Simulation summary

When hexagonal AlSc2 (P63/mmc) is calculated with BLYP, the local spin moment on Sc is 0.00 Bohr magnetons. When hexagonal InSc3 (P63/mmc) is calculated with vdW-DF-cx, the local spin moment on Sc is 0.33 Bohr magnetons. In the lab, it shows an ordered moment of 0.051 μB (for Sc, magnetisation).